DFT results

* Sn3GeO8 (Cmmm): HSE06@PBE computed band gap 2.30 eV
* CuGaW2O8 (P2), -4.5% biaxial strain in the (001) plane: PW91 computed band gap 0.53 eV
* wurtzite zinc selenide: rSCAN computed band gap 2.17 eV; vs measured: band gap 2.8 eV (wurtzite, 300 K, direct)
* Al2In2AsSb3 (Pmm2), (100) biaxial strain, ε = +1.6%: GGA-PBE (remark: doubtful: the gap is so narrow that the bands may be crossed or inverted) computed band gap 0.09 eV
* sodium cadmium tin telluride (Na2CdSnTe4) (I-42m): vdW-DF-cx computed band gap 0.24 eV
* calcium magnesium antimonide (CaMg2Sb2) (P-3m1): PBE0@PBE computed band gap 2.03 eV
* WMoO6 (Pm), -3% biaxial strain in the (001) plane: r²SCAN computed band gap 1.23 eV
* strontium indium tantalum oxide (Sr2InTaO6) (C2/m): GGA-PBEsol computed band gap 3.97 eV; vs measured: Sr2InTaO6 (P21/c): band gap 3.84 eV (powder, diffuse reflectance)
* cubic potassium niobate: GW (G0W0 from LDA) computed band gap 2.58 eV
* RbOH (P21/m), +1.6% biaxial strain in the (001) plane, other dimensions held: B3LYP computed band gap 4.83 eV
* h-boron nitride (P63/mmc), (0001) biaxial strain, ε = +3%: GW (G0W0 from PBEsol) computed band gap 4.76 eV; vs measured: unstrained BN (hexagonal, P63/mmc): band gap 6.4 eV (approximate)
* TiTaNb2Co4 (Amm2), -1.6% uniaxial strain along [001]: GGA-PBE computed band gap 0.00 eV